Crystal, Space group, System, Functional, Remark, Result, expt.
copper indium selenide (CuInSe2), P2/m, -, r2SCAN+rVV10, -, G 15 GPa; tensile modulus 39 GPa, "CuInSe2 (I-42d): shear modulus 21.81 GPa (polycrystal, 295 K, from pulse-echo speeds of sound), Young's modulus 58.94 GPa (polycrystal, 295 K, from pulse-echo speeds of sound)"
Mg3ZnTe4, P-43m, -, r²SCAN, -, calculated E_g (direct) 2.42 eV, -
Mg3Sb2As2O6F6, Fmm2, wavelength: 589, "HSE06 with independent particles, at long wavelengths", -, HSE06 independent-particle refractive index in the long-wavelength limit 1.76; static-limit birefringence Δn(0) at the HSE06 independent-particle level 0.012, -
lithium lead oxide (Li2PbO2), P-1, -, HSEsol, -, formation energy -1.54 eV per atom, -
MgSi4As18, Pbam, -, r2SCAN+rVV10, -, formation energy -0.04 eV per atom, -
powellite (MoCaO4), -, -, r2SCAN+rVV10, -, bulk modulus B_0 90 GPa, "bulk modulus 80.17 GPa (tetragonal, single crystal, 298 K, Hill average of single-crystal constants, adiabatic, ultrasonic pulse)"
scandium nickel arsenide (ScNiAs), F-43m, elements: As and Ni, r²SCAN, another defect is cheaper, energy cost of the most favourable interchange of one arsenic atom and one nickel atom 7.41 eV, -
In2CuPt2Zr3Sb(100) surface, Cm, -, r²SCAN, may be polar, γ_surf 1.67 J/m^2, -